Calculated properties

formula  space group  system  functional  volume [Å³/atom]  experiment
CaC₄  R-3m  -  r2SCAN+rVV10  12.9  -
TiMo2C2  Pbcn  -  DFT-PBEsol  11.4  -
MnMgLi₂F₆  R3  -  r2SCAN+U  10.5  -
MnSr₃Te₄  R-3m  -  r2SCAN+rVV10  33.6  -
Au₃CsS₂  P-3m1  -  DFT-r2SCAN  30.0  volume 28.11 Å³/atom (diffraction)
MgLi₂C  Fm-3m  -  r2SCAN+rVV10  9.9  -
Mg₂K₃B₁₁P₁₄  P2₁  -  r2SCAN+rVV10  15.4  -
NbTiLaO₆  Cm  -  DFT-r2SCAN  13.9  -
HBO2  Cc  -  DFT-r2SCAN  6.9  HBO2 (P21/c): volume 8.88 Å³/atom (diffraction)
BaS4O13  C2/c  -  DFT-r2SCAN  14.6  -
Fe₇Ti  Im-3m  -  DFT-r2SCAN  12.0  -
ZrI₂ (zirconium diiodide)  P2₁/m  -  DFT-HSE06  36.5  ZrI2 (Pmn21): volume 31.73 Å³/atom (diffraction)
HgO  Pm-3m  -  r2SCAN+rVV10  13.0  HgO (Imm2): volume 16.13 Å³/atom (diffraction)
NbPaBaO₆  P-6c2  -  DFT-r2SCAN  17.2  -
Co₄MgLa  P6₃mc  -  DFT-r2SCAN  15.5  -
Tc₂RbCsI₆  Fm-3m  -  r2SCAN+rVV10  39.8  -
Cs2FeCrS4  C2  -  DFT-r2SCAN  30.2  -
TaCoB  Pnma  -  DFT-PBE  10.9  -
SrMgBF₇  P2₁/m  -  r2SCAN+rVV10  11.5  -
MnLaON  R-3m  -  DFT-r2SCAN  15.0  -
OsRb₂O₄  C2/m  -  DFT-PBE  21.5  -
AuLi₃Na₂Sb₂  P6₃/mmc  spin-unpolarized  DFT-r2SCAN  23.0  -
LiFeF4  C2  -  r2SCAN+U  10.8  -
BiBa₂Rb₃I₄  R-3m  -  DFT-r2SCAN  49.2  -
HfCuCsSe₂S  Cmcm  -  DFT-r2SCAN  25.5  -
CuGdBaTe₂Se  Cmcm  -  DFT-r2SCAN  29.6  -
TiCu₂O₃  C2/m  -  DFT-HSE06  12.6  -
FeMn₃Te₄  I-42m  -  r2SCAN+rVV10  30.1  -
TaThN₂  Pnma  -  DFT-r2SCAN  13.8  -
Tl₄RbF₅  I-4  -  PBE0  28.0  -
MnO  Pa-3  -  r2SCAN+U  12.0  MnO (Fm-3m): volume 10.97 Å³/atom (diffraction)
AlPt₂Tm  R-3m  -  DFT-PBE  17.8  -